Formula, Space group, System, Theory, Cell volume per atom [Å³ per atom], experiment
Sr2RuSnO6, C2/m, -, MACE-MPA-0 (machine-learned potential), 13.3, -
Cu2NiSn, Cmcm, -, GGA-PBEsol, 13.5, Cu2NiSn (Fm-3m): volume = 13.26 Å³/atom (diffraction)
Sn2GeTe3, P-3m1, +2% biaxial strain in the (11-20) plane, PET-MAD-S 1.6 (machine-learned potential), 31.3, -
Pb2FeI6, Fm-3m, -, GGA-PBE, 35.1, -
RuIrO4, P-421m, +3% biaxial strain in the (110) plane, MACE-MPA-0 (machine-learned potential), 11.5, -
RbZn4As3, P4/mmm, -, GGA-PBEsol, 21.8, "volume = 22.52 Å³/atom (200 K, diffraction)"
LiAg2, P-3m1, -, PET-OMAD-S (machine-learned potential), 16.0, -
InGaP2, P3m1, -, SevenNet-0+D3(BJ) (machine-learned potential), 22.8, -